## Ir2SrS4 in No. 11
r2SCANh results
atomic volume: 21 Å3/atom

## Ru8Ni2La10NaSi8O in No. 38
DFT (r2SCAN) results
atomic volume: 22 Å3/atom

## IrPrTe in No. 216
r2SCAN+rVV10 results
atomic volume: 25 Å3/atom

## TiGe in No. 63
DFT (r2SCAN) results
atomic volume: 16 Å3/atom

## Ti6Ni17Ge4Si3 in I4mm
DFT (PBEsol) results
atomic volume: 12 Å3/atom

## LaBiMnO6 in P-31c
DFT (r2SCAN) results
atomic volume: 14 Å3/atom

## Ga16Co15U in No. 225, spin polarisation off
DFT (r2SCAN) results
atomic volume: 12 Å3/atom

## Cd6Cs2S7 in No. 113
r2SCAN+rVV10 results
atomic volume: 27 Å3/atom

## CoTiO3 in R-3
r2SCAN+U results
atomic volume: 10 Å3/atom
lab value: volume = 10.31 Å³/atom (diffraction)

## CeN in Fm-3m
DFT (r2SCAN) results
atomic volume: 16 Å3/atom
lab value: volume = 15.73 Å³/atom (diffraction)

## Sc4Y3NaSi3Te in No. 129
DFT (r2SCAN) results
atomic volume: 24 Å3/atom

## Cd12Zn4OTe15 in R3m
HSEsol results
atomic volume: 31 Å3/atom

## Mg5Na2B4N8 in No. 21
DFT (r2SCAN) results
atomic volume: 15 Å3/atom

## NaLiHfGeO5 in P21
r2SCAN+rVV10 results
atomic volume: 12 Å3/atom

## Cd3Na2GeO6 in No. 12
DFT (r2SCAN) results
atomic volume: 12 Å3/atom

## Cd2In8SnSe3S13 in R3m
r2SCAN+rVV10 results
atomic volume: 24 Å3/atom